First-principles data

wurtzite SZn (11-20) (7.7 Å thick) was studied in HSE06@PBE, where its calculated smallest direct gap equals 3.758 eV. In the lab, bulk SZn (2H, P63mc) shows a band gap of 3.91 eV (2 K, gap at Gamma).
The (11-20) surface of AlInCO (space group P3m1) (6.9 Å film) was studied in DFT-PBEsol, where its calculated smallest direct gap equals 0.360 eV.
Br2F2LiSb (space group Pmn21, orthorhombic) was studied in PBE0@PBE, where its calculated smallest direct gap equals 4.671 eV.
Within HSE06@PBE, the (111) surface of antifluorite K2Se (space group Fm-3m) (17.2 Å film) is found to have a calculated smallest direct gap of 3.058 eV.
2H-CuGaO2 (11-20) (5.9 Å thick) was studied in HSEsol, where its calculated smallest direct gap equals 2.230 eV. As measured, bulk CuGaO2 (Pna21) has a band gap of 1.47 eV (powder, diffuse reflectance absorption edge).
MoCr2Ge6 (space group C222) was studied in PBEsol0 (remark: doubtful: the step to a band edge, which was taken from another method's bands, may not hold here), where its calculated smallest direct gap equals 1.657 eV.
Within DFT-HSE06, trigonal Te (0001) (space group P3121, trigonal) (6.0 Å thick) is found to have a calculated smallest direct gap of 1.243 eV. As measured, bulk Te (P3221) has a band gap of 0.33 eV.
Within HSE06@PBE, MgTe2Zn (11-20) (space group R3m, rhombohedral) (8.8 Å thick) is found to have a calculated smallest direct gap of 2.908 eV.
Within HSE06@PBE, an atomically thin sheet of Mo2S2Se4W (space group Cm, monoclinic) (layer number N = 1) is found to have a calculated smallest direct gap of 2.185 eV.
An atomically thin sheet of O3PdSe (space group P21/m, monoclinic) (thickness of 2 layers) was studied in HSE06@PBE, where its calculated smallest direct gap equals 2.812 eV.
An atomically thin sheet of GaSSeTl (space group P3m1, trigonal) (thickness of 2 layers) was studied in DFT (LDA) (remark: doubtful: the gap is so narrow that the bands may be crossed or inverted), where its calculated smallest direct gap equals 0.020 eV.
An atomically thin sheet of epsilon-InSe (thickness of 2 layers) was studied in r2SCAN+rVV10, where its calculated smallest direct gap equals 1.512 eV. Experiment gives InSe (P-6m2) an optical gap of 1.9 eV (film, 2 layers, 300 K, photoluminescence).